Formula  Symmetry  System  Method  Remark  Highest phonon wavenumber at q = 0 (without LO–TO splitting) [cm-1]  experimental value
rock-salt LiCl  -  -  GGA-PBEsol  without LO-TO splitting  223  LiCl (Fm-3m): highest zone-centre phonon 201 cm⁻¹ (film, far-infrared transmission)
defect chalcopyrite CdAl2Se4  -  -  PET-OMAD-S (machine-learned potential)  without LO-TO splitting  367  -
NbWMo2  Fm-3m  -  GGA-PBEsol  without LO-TO splitting  250  -
ScAlN2  P3m1  (0001)-plane biaxial strain: +0.8%  GGA-PBEsol  without LO-TO splitting  653  -
BeCl2  P3121  -  PET-OMAD-S (machine-learned potential)  without LO-TO splitting  599  -
CoW2  Fm-3m  -  GGA-PBEsol  without LO-TO splitting  188  -
AlBNP  P3m1  -  GGA-PBEsol  without LO-TO splitting  853  -
Li2PtAl  F-43m  -  GGA-PBEsol  without LO-TO splitting  447  -
half-Heusler TaCoSn  F-43m  -  GGA-PBEsol  without LO-TO splitting  263  -
NbTa  Pm-3m  -  r²SCAN  without LO-TO splitting  194  -
SnSi3  P3m1  -  GGA-PBEsol  without LO-TO splitting  457  -
WNb  Pm-3m  -  GGA-PBEsol  without LO-TO splitting  237  -
rock-salt BaS  -  (111)-plane biaxial strain: -0.75%  GGA-PBEsol  without LO-TO splitting  151  unstrained BaS (Fm-3m): highest zone-centre phonon 150 cm⁻¹ (infrared reflection TO mode)
WV2Ru  Fm-3m  -  GGA-PBEsol  without LO-TO splitting  268  -
TaW2  I4/mmm  -  PET-OMAD-S (machine-learned potential)  without LO-TO splitting  197  -
Ti3Sb  Pm-3n  -  GGA-PBE  without LO-TO splitting  297  -
zinc-blende ZnSe  F-43m  at 3 GPa  GGA-PBEsol  without LO-TO splitting  225  ZnSe (zinc blende, F-43m) at ambient pressure: highest zone-centre phonon 205 cm⁻¹ (powder, 300 K, Raman scattering)
rhombohedral NaN3  -  -  LDA  without LO-TO splitting  2302  -
rock-salt ScSb  Fm-3m  +1% biaxial strain in the (110) plane, other dimensions held  MACE-MPA-0 (machine-learned potential)  without LO-TO splitting  190  -
kotulskite (PdTe)  P63/mmc  -  GGA-PBEsol  without LO-TO splitting  186  -
CdAs2  I4122  at 1 gigapascals  GGA-PBEsol  without LO-TO splitting  257  -
B2AlN3  I-4m2  -  GGA-PBEsol  without LO-TO splitting  1105  -
TiPdGe  F-43m  -  rSCAN  without LO-TO splitting  250  -
cuprite (Cu2O)  -  -  GGA-PBEsol  without LO-TO splitting  654  highest zone-centre phonon 79 meV (Γ4- (Γ15-) mode)
hexagonal MoP  -  (10-10)-plane biaxial strain: +1.5%  r²SCAN  without LO-TO splitting  397  unstrained MoP (P-6m2): highest zone-centre phonon 409 cm⁻¹ (single crystal, Raman at room temperature)
YAuGa  P63/mmc  -  GGA-PBEsol  without LO-TO splitting  206  -
HfTiB2  P4/mmm  -  r²SCAN  without LO-TO splitting  624  -
Mo3Ir  Pm-3n  -  CHGNet 0.3.0 (machine-learned potential)  without LO-TO splitting  171  -
CsCl-type CsI  -  -  GGA-PBEsol  without LO-TO splitting  59  highest zone-centre phonon 63.71 cm⁻¹ (measured phonon dispersion)
smithsonite (ZnCO3)  -  at 10 gigapascals  GGA-PBEsol  without LO-TO splitting  1452  ZnCO3 (R-3c) at ambient pressure: highest zone-centre phonon 1408 cm⁻¹ (powder, Raman)
TaRhW2  P4/mmm  -  GGA-PBEsol  without LO-TO splitting  221  -
RuIrGeTi  P4mm  -  MACE-MPA-0 (machine-learned potential)  without LO-TO splitting  260  -